First-principles data

Crystal & Symmetry & System & Theory & Remark & Result & experimental value \\
\hline
RuNi & P4/mmm, No. 123 & - & LDA & - & bulk modulus K 314 GPa & - \\
BAs (boron monoarsenide) & P6₃/mmc, No. 194 & ε_[11-20] = +4.5%, uniaxial & LDA & - & mean atomic volume 18.2 Å3/atom & unstrained BAs (F-43m): volume 13.63 Å³/atom (diffraction) \\
TaTiC₂ & R-3m, No. 166 & - & CHGNet 0.3.0 (machine-learned potential) & - & mean atomic volume 10.8 Å3/atom & - \\
ordered ZnS₀.₈Se₀.₂ & R3m, No. 160 & - & PBE+D4 & - & calculated electronic band gap 1.63 eV & - \\
TaW4Mo3 & Cmmm & - & PBEsol & - & formation energy -0.04 eV per atom & - \\
L12 FeNi₃ & Pm-3m, No. 221 & - & PBE & - & mean atomic volume 11.1 Å3/atom & volume 11.14 Å³/atom (diffraction) \\
BaCaNb2O6 & P4/mmm & at 10 GPa & SevenNet-l3i5 (machine-learned potential) & - & mean atomic volume 13.1 Å3/atom & - \\
TiNiTl & P-62m & - & PBEsol & - & density of states within about 0.2 eV of the Fermi energy 0.684 states/eV per atom; electron spin polarization in an energy window around EF 29.32 %; maximum local spin moment 0.243 Bohr magnetons & - \\
Pt₃Ti₃GeSi₂ & P-6, No. 174 & using the Ti₃Co₃GeSi₂ cell parameters & PBE & - & mean nearest-neighbor separation 2.383 Å; average nearest-neighbor distance at the 12-coordinate Pt site 2.652 Å & - \\
caesium silver bismuth chloride double perovskite & - & -1.2% (111) biaxial strain & CHGNet 0.3.0 (machine-learned potential) & - & mean atomic volume 32.6 Å3/atom & unstrained Cs2AgBiCl6 (Fm-3m): volume 31.43 Å³/atom (293 K, diffraction) \\
CaF2-type nickel disilicide & - & +1.5% shear deformation between [001] and [110] & PBE & without LO-TO splitting & top zone-centre optical mode 318 cm-1 & - \\
willemite-II Si3N4 & I-43d & - & PET-OMat-S (machine-learned potential) & - & shear modulus (VRH average) 162.3 GPa; Hill Young's modulus EH 400.5 GPa; total energy with respect to the P63/m structure 95.34 meV atom⁻¹ & Si3N4 (P63/m): Young's modulus 320 GPa (ceramic, 298 K, hot-pressed, density 3.12 g/cm3); Si3N4 (β, P63/m): shear modulus 125 GPa (ceramic, isotropic polycrystal) \\
ZrVSe₄ & - & nanosheet, under an in-plane biaxial strain of +3.6% & revPBE & - & electron work function 5.67 eV & - \\
SiO₂ (silicon(IV) oxide) & P6₂22, No. 180 & - & PW91+SOC & - & calculated electronic band gap 5.71 eV & SiO2 (hexagonal, P3121): band gap 8.9 eV (direct) \\
ordered Sn₀.₅Ge₀.₅Te & Cm, No. 8 & - & PET-OMat-S (machine-learned potential) & - & formation energy -0.19 eV per atom & - \\
ordered Si₀.₅Ge₀.₅O₂ & P1, No. 1 & external pressure of 4 GPa & r2SCAN & - & a 4.683 Å; unit-cell parameter c 5.791 Å; ρ_calc 3.271 g/cm³; mean nearest-neighbor separation 1.645 Å; smallest first-neighbour distance of silicon 1.607 Å; longest Si–neighbour distance in the first coordination sphere 1.636 Å & - \\